KRbC2 (Cc) / PET-OMAD-S (machine-learned potential) / B_0 15 GPa
ZnCd6S2Se5 (R3m) / Stillinger-Weber (force field) / B_0 58 GPa
MgCd3SSe3 (P3m1) / PBEsol / B_0 53 GPa
Cu3Ag (Pmmn) / PET-OMat-S (machine-learned potential) / B_0 124 GPa
Hf2Al2BaO8 (P-3), cell parameters taken from BaAl2Ti2O8 / r2SCAN / B_0 107 GPa
W8Al (I4/mmm) / MACE-MPA-0 (machine-learned potential) / B_0 304 GPa
LaMnSiN (P4/nmm) / LDA / B_0 161 GPa
CdS (P42/mnm) / Stillinger-Weber (force field) / B_0 64 GPa; vs experiment: CdS (P63mc): bulk modulus 62 GPa